When trigonal ordered ZnSe0.5Te0.5 (P3m1) is calculated with r²SCAN, the atomic volume is 25.5 Å³ per atom.
When orthorhombic ordered Hg0.5Cd0.5Se0.5Te0.5 (Pmm2) is calculated with Stillinger-Weber (force field), the atomic volume is 30.8 Å³ per atom.
When orthorhombic VNbO4 (Cmmm) (+0.5% biaxial strain in the (001) plane) is calculated with PET-OMat-S (machine-learned potential), the atomic volume is 11.7 Å³ per atom.
Experiment gives unstrained K4ZnP2 (R-3m) a volume of 34.53 Å³/atom (diffraction). We ran GGA-PBE on K4ZnP2 (R-3m) (+1% biaxial strain in the (0001) plane) and found that its atomic volume is 34.7 Å³ per atom.